Simulation summary

Formula; Space group; System; Method; Remark; Result; experiment
orthorhombic Co2PtNi; Pmma; under 2 GPa pressure; GGA-PBEsol; -; "density of states within about 0.2 eV of the Fermi energy 1.093 states/eV per atom; spin polarization around the Fermi energy -50.44 %; largest on-site spin moment 1.710 μB"; -
rhombohedral Sc2InTe; R-3m; -; HSEsol; without LO-TO splitting; highest Γ-point phonon frequency 249 cm^-1; -
monoclinic VCuTe2; P21/m; ↑↑↓↓ spin order; HSE; -; total magnetic moment per atom 0.0 Bohr magnetons per atom; -
TiS2; Pa-3; -; GFN1-xTB (tight binding); -; "polycrystalline transverse sound velocity 4.100 km s⁻¹; θD^el 530.8 K"; TiS2 (P-3m1): Debye temperature 234 K (calorimetric, from T^3 term below 7 K, low-temperature heat capacity)
orthorhombic V4Ni; Fmmm; under 12 GPa pressure; HISS; -; volume per atom 12 Å3/atom; -
rhombohedral NaRb2Ag3BiSb; R3m; -; HSE; -; theoretical E_gap 1.4 eV; -
monoclinic Si2H7NS; Cc; -; rVV10; -; volume per atom 12 Å3/atom; -
C4H6; C2/m; -; TASK; -; conduction-band effective mass 1.45 m_e; -
orthorhombic Ag3AsS4; Pmn21; under 1.5 GPa pressure; HSE; -; "cell length a 7.799 angstrom; b lattice parameter 6.940 angstrom; lattice constant c 6.600 angstrom; calculated density 4.897 g/cm3; mean NN distance 2.303 angstrom; minimum first-shell coordination distance d_min of As 2.166 angstrom"; Ag3AsS4 (Pmn21): a = 7.801, b = 6.973, c = 6.567 Å (diffraction, on the paper's own axes)
orthorhombic LaTaN2O; Fmmm; -; GGA-PBEsol; -; hole effective mass (harmonic mean over directions) 0.296 m_e; -
rhombohedral Pd3NiSn2Sb6; R-3; -; optB88-vdW; -; density of states within about 0.4 eV of the Fermi energy 0.433 states/eV per atom; -
Ca2CrP3; P-1; -2% biaxial strain in the (001) plane; HSE; -; "density of states within about 0.4 eV of the Fermi energy 0.183 states/eV per atom; E_strained − E_unstrained 4.688 meV/atom; ⟨σ∥⟩ (tension positive) -1.867 GPa"; -
Cd2SnS2Te; I4/mmm; -; GGA-PBEsol; -; formation energy per atom -0.3 eV atom⁻¹; -
hexagonal LiZnAs; P63mc; -; PET-OMat-S (machine-learned potential); -; "C44 32.39 GPa; Voigt-Reuss-Hill Poisson ratio ν_VRH 0.254; longitudinal sound velocity vl (polycrystalline) 4.461 km s⁻¹; polycrystalline transverse sound velocity 2.563 km s⁻¹; θD^el 329.1 K"; -
orthorhombic LaCoGaSi; Cmcm; -; MACE-MPA-0 (machine-learned potential); without LO-TO splitting; highest Γ-point phonon frequency 286 cm^-1; -
orthorhombic ZrSc2Pt3Hg3; Amm2; cell parameters taken from ZrSc2Pt3Zn3; HSE; -; density of states within about 0.2 eV of the Fermi energy 0.555 states/eV per atom; -
trigonal CoCuAl; P3m1; -; r²SCAN; -; "density of states within about 0.2 eV of the Fermi energy 0.465 states/eV per atom; spin polarization around the Fermi energy -29.83 %; Hill shear modulus 75.64 GPa; Young's modulus (Voigt–Reuss–Hill average) 193.1 GPa; C11 252.9 GPa; C12 92.17 GPa"; -
IrBiSe; P213; +0.8% uniaxial strain along [111]; GLLB-SC; -; hole effective mass (harmonic mean over directions) 0.303 m_e; -
cubic Ru6CoIr; Pm-3; -; GGA-PBEsol; -; "density of states within about 0.2 eV of the Fermi energy 1.188 states/eV per atom; spin polarization around the Fermi energy -11.93 %; largest on-site spin moment 1.050 μB"; -
tetragonal WCo2Zn; P4/mmm; (001) in-plane biaxial strain of -1.6%; HISS+SOC; -; "density of states within about 0.2 eV of the Fermi energy 0.416 states/eV per atom; Fermi-surface average of vF 6.562 10⁵ m/s"; -
tetragonal UPdSb2; P4/nmm; -; r²SCAN; doubtful: the run may have ended in a false, metastable or unconverged electronic or spin state; "density of states within about 0.4 eV of the Fermi energy 1.085 states/eV per atom; largest on-site spin moment 2.188 μB"; -
tetragonal Cr2Ru3Ga; P4/mmm; -; optB88-vdW+SOC; -; "density of states within about 0.2 eV of the Fermi energy 0.939 states/eV per atom; largest on-site spin moment 1.536 μB; max. abs. orbital moment on a single atom 0.021 μB"; -
triclinic C10H6S2; P-1; -; SCC-DFTB+LJ (tight binding); -; theoretical E_gap 2.8 eV; -
PbZrO3; P21/m; -2.4% uniaxial strain along [010]; GGA-PBEsol; -; "E_strained − E_unstrained 4.101 meV/atom; uniaxial stress (+ tensile, − compressive) -3.875 GPa"; -